Compound	Symmetry	Case	measured	Functional	Remark	Result
FeCoSb2	P-3m1	-	-	r²SCAN	-	incompressibility 103 GPa
orthorhombic chromium mononitride	Pmmn, no. 59	-	CrN (Fm-3m): volume = 8.92 Å³/atom (diffraction)	GGA-PBEsol	-	cell volume per atom 8.4 Å3/atom
Ba2InNbO6	Fm-3m	-	-	HSE	-	theoretical energy band gap 5.12 eV
YPdGe	Pmmn, no. 59	-	-	r²SCAN	-	volumetric mass density 7.63 g cm⁻³; energy relative to the most stable decomposition products -55 meV atom⁻¹; cohesive energy 5.09 eV per atom; density of states at the Fermi level 0.30 per eV per atom
WNi$_2$B$_2$	C2/m, no. 12	-	-	GGA-PBEsol	-	volumetric mass density 11.32 g cm⁻³; energy relative to the most stable decomposition products 83 meV atom⁻¹; density of states at the Fermi level 0.45 per eV per atom
LiCo$_2$O$_4$	Fd-3m, no. 227	-	-	r²SCAN	-	heat of formation -1.52 eV per atom
ScZrNi$_2$	Fm-3m, no. 225	-	-	GGA-PBEsol	-	incompressibility 137 GPa
L21 Pd$_2$TiIn	-	double counting: fixed, kelvin: 600	-	PBEsol+DMFT at 600 K with a fixed double counting, paramagnetic	-	band gap of the paramagnetic state from DMFT 0.0 eV; correlation-induced mass enhancement calculated with DMFT 1.20; coefficient of the T-linear electronic heat capacity per formula unit in DMFT 10.4 mJ/(mol K²); max. long-lived local moment m$_z$ (DMFT, PM phase) 0.30 Bohr magnetons; largest unscreened (instantaneous) local moment along one axis within DMFT 1.63 Bohr magnetons
HoPdAs	Pnma, no. 62	(210) surface plane	-	r²SCAN	4f levels left out	VBM depth below vacuum 3.95 eV
Mg3CrRu2	I-4m2	-	-	r²SCAN	-	cell volume per atom 16.8 Å3/atom
Ti$_4$Si	R-3m, no. 166	-	-	r²SCAN	-	heat of formation -0.27 eV per atom
Sc$_2$Mn$_5$	P1, no. 1	-	-	r²SCAN	-	magnetization M 0.00 μB per atom
BaSrY2S5	Pnnm	-	-	r²SCAN	-	magnetization M 0.00 μB per atom
TlBiO$_4$	Fdd2, no. 43	-	-	r²SCAN	-	shear modulus 40.5 GPa; modulus of elasticity in tension 109 GPa
Ta5Re2Os8Al5	I4/m	(101) surface	-	r²SCAN	-	surface energy γ 3.40 J/m^2
ZrRuSb	F-43m	-	-	r²SCAN	-	magnetization M 0.00 μB per atom
Sr$_5$C$_2$Te	P2/c, no. 13	-	-	r²SCAN	the magnetic order is undecided	magnetization M 0.03 μB per atom
Sc$_8$CrCo$_{15}$	R-3m, no. 166	-	-	r²SCAN	-	magnetization M 0.81 μB per atom
CH2ClF	P21	-	-	rev-vdW-DF2	-	theoretical energy band gap 5.92 eV
Li2MoTe3	Amm2	-	-	r²SCAN	-	volumetric mass density 5.34 g cm⁻³; energy relative to the most stable decomposition products 202 meV atom⁻¹; cohesive energy 3.15 eV per atom; density of states at the Fermi level 0.23 per eV per atom
LiZn$_2$FeS$_4$	Pmc2$_1$, no. 26	(110) surface plane	-	r²SCAN	-	workfunction 5.93 eV
bismuth	P6/mmm, no. 191	-	Bi (R-3m): cohesive energy = 2.17 eV per atom (heat of sublimation); Bi (native bismuth, R-3m): density = 9.8 g/cm³	r2SCAN+rVV10	-	volumetric mass density 10.64 g cm⁻³; energy relative to the most stable decomposition products 98 meV atom⁻¹; cohesive energy 2.43 eV per atom; density of states at the Fermi level 0.55 per eV per atom
Cu3ZrO5	P21	-	-	r²SCAN	-	volumetric mass density 6.16 g cm⁻³; energy relative to the most stable decomposition products 41 meV atom⁻¹; cohesive energy 5.23 eV per atom
Ni$_2$InGaO$_5$	P2$_1$/m, no. 11	-	-	r2SCAN+U	-	theoretical lowest direct bandgap 1.16 eV